Simulation summary

formula & symmetry & case & functional & result & experimental value \\
\hline
Rb$_2$YbCl$_4$ (rubidium ytterbium chloride) & I4/mmm & - & r2SCAN & mass density 3.437 g/cm3; ⟨d$_{NN}$⟩ 2.837 Å; lattice parameter a 5.329 Å; unit cell dimension c 16.53 Å; mean distance d$_{avg}$ of the 9 nearest atoms from the Rb site 3.615 Å & - \\
chalcopyrite magnesium silicon arsenide & - & - & B3PW91 & calculated direct band gap 2.284 eV & optical gap = 1.83 eV (at an unstated temperature) \\
Ba$_2$Fe$_2$OS$_2$F$_2$ & I4/mmm & - & HSE06 & maximum atom-resolved spin moment 3.531 μ_B & - \\
ordered Sc$_{0.5}$In$_{0.25}$Al$_{0.25}$N & R3m & +1.5% (0001) biaxial strain & HSE06 & calculated bandgap energy 2.07 eV & - \\